First-principles data

| Compound | Symmetry | Case | expt. | Functional | Remark | Result |
|---|---|---|---|---|---|---|
| Ti4AuInC2(11-20) surface | P-6m2, #187 | film thickness 7.7 Å | - | HSE03 | doubtful: it includes the strain energy of another functional's geometry | surface energy γ 2.22 J/m^2 |
| YScInN3 | P4/nmm, #129 | - | - | r2SCAN | - | lattice constant a 3.336 Å; unit-cell parameter c 13.99 Å; ρ 6.199 g/cm³; mean nearest-neighbor separation 2.263 Å; minimum interatomic distance 2.172 Å |
| Pb4Cd3SeTe6 | P-1 | neutral H interstitial, 28-atom cell, from the pure elements | - | vdW-DF3-opt1 | doubtful: it includes the strain energy of another functional's geometry | E_form 1.00 eV |
| Li2TeF6(11-20) surface | P-31m, #162 | film thickness 10.1 Å | - | HSEsol | - | ionization energy 8.70 eV |
| Ta2PtAl3 | P6_3/mmc, #194 | - | - | PBEsol | - | elastic modulus C33 373.4 GPa; elastic modulus C44 111.5 GPa; Poisson's ratio (Voigt–Reuss–Hill average) 0.249; longitudinal acoustic velocity (polycrystalline average) 5.452 km s⁻¹; S-wave velocity of the polycrystalline material 3.150 km s⁻¹; Debye temperature from elastic constants 419.8 K |
| CaLa2CBi | P4/mmm, #123 | - | - | r2SCAN | - | formation enthalpy -0.66 eV per atom |
| Na2Li2CaBi2 | R-3m | P substituting for Bi, 1 in 8 | - | PBEsol | - | ΔE_sub 0.00 eV |
| HgAlSCl | P3m1, #156 | - | - | OFR2 | - | calculated minimum vertical band gap 2.262 eV |
| MnNi2S6 | C2/m | - | - | HSE06 | - | max. atomic spin moment m_s 3.329 μ_B |
| MgSO4 | F-43m, #216 | - | MgSO4 (Pnma): volume 11.30 Å³/atom (4 K, diffraction) | MS1 | - | volume 19.7 Å3/atom |
| Hf2ZrIn3 | Cmmm | (010) surface, 19.7 Å film | - | PBEsol | - | surface energy γ 1.47 J/m^2 |
| Cr3Pd | Pm-3n | - | - | r2SCAN | - | lattice constant a 4.611 Å; ρ 8.889 g/cm³; mean nearest-neighbor separation 2.374 Å; mean Pd–neighbor distance (12 nearest neighbors) 2.578 Å |
| Zr4RhGa | I422 | - | - | r²SCAN+D3(BJ) | - | density of states within about 0.4 eV of the Fermi energy 0.921 states/eV per atom |
| Cs2MgI4(100) surface | I4/mmm, #139 | film thickness 14.5 Å | - | HSE06 | - | EA 2.47 eV |
| BaSn2Te3 | Pmc2_1, #26 | neutral Sn-on-Te antisite (next to 2 Ba and 4 Sn), periodic cell with 24 atoms | - | HSE06 | doubtful: the step to a band edge, which was taken from another method's bands, may not hold here | calculated ε(lowest unoccupied) − ε(highest occupied) 0.000 eV |
| Ti4CoCu3 | I4mm, #107 | neutral Ti-site vacancy (site 2 of 3), vs. pure elements, 32 atoms/cell | - | r²SCAN+rVV10 | - | E_form 2.64 eV |
| MgCo | Fd-3m, #227 | neutral Co-on-Mg antisite, 24-atom supercell, Co-rich conditions | - | r2SCAN | doubtful: the cells may differ in a second way, such as a distortion that only some of them made, so their differences needn't come from the stated change | E_form 0.37 eV |
| Ba3SrSnS5 | Cm, #8 | - | - | r2SCAN | doubtful | reflectivity at 589 nm 25.05 %; index of refraction n for 589 nm light 2.070; imaginary refractive index (589 nm) 1.274 |
| ordered LaP0.5As0.5(11-20) surface | R-3m, #166 | film thickness 4.3 Å | - | PBEsol | - | surface energy γ 1.04 J/m^2 |
| BaPtZn | P6_3/mmc, #194 | - | - | PBEsol | - | bulk modulus K 60 GPa |
| LaIn2ScO6 | P1, #1 | - | - | r2SCAN | - | formation enthalpy -2.77 eV per atom |
| BaHgAsF(100) surface | P4/nmm, #129 | film thickness 4.4 Å | - | PBEsol | - | ionization energy 3.86 eV |
| Fe2Al3Si | Fd-3m, #227 | Ga substitutional on Al, site fraction 1/12 | - | OFR2 | - | ΔE_sub 0.45 eV |
| K2BaThS4 | P2/m, #10 | neutral Ba-site vacancy, vs. pure elements, 32 atoms/cell | - | r2SCAN | - | E_form 7.99 eV |
| AuZn5(10-10) surface | P-62m, #189 | film thickness 16.5 Å | - | PBEsol | - | calculated E_g 0.00 eV |
| Hf3TiNbN5 | R3m, #160 | neutral Hf-on-Nb antisite, vs. pure elements, 40 atoms/cell | - | r2SCAN | doubtful | E_form -1.75 eV |
| In2GaPSb2(100) surface | I-4m2, #119 | film thickness 6.6 Å | - | HSE06 | - | calculated minimum vertical band gap 0.992 eV |
| ordered Mg2Sn0.5Si0.5O4 | P3m1, #156 | neutral Sn self-interstitial, periodic cell with 42 atoms | - | HISS | - | calculated width of the largest electronic gap close to E_F 3.645 eV; calculated ε(lowest unoccupied) − ε(highest occupied) 3.645 eV |
| LiBaP | P-6m2, #187 | neutral Li-site vacancy, periodic cell with 54 atoms | - | LDA | doubtful | total spin moment per cell 0.161 μ_B; max. atomic spin moment m_s 0.029 μ_B |
| TaNbMoP3 | Amm2, #38 | - | - | r²SCAN+SOC | - | density of states within about 0.4 eV of the Fermi energy 0.288 states/eV per atom |
| CuGaSiO4 | I212121 | neutral F interstitial, 28-atom cell | - | RS-DDH | doubtful | calculated width of the largest electronic gap close to E_F 1.283 eV |
| α-CTa2 | P-3m1 | neutral Ta vacancy, 27-atom cell | - | r2SCAN | - | mean radial displacement of the defect's first coordination shell (positive outward) 0.087 Å; max. displacement of host atoms 0.087 Å |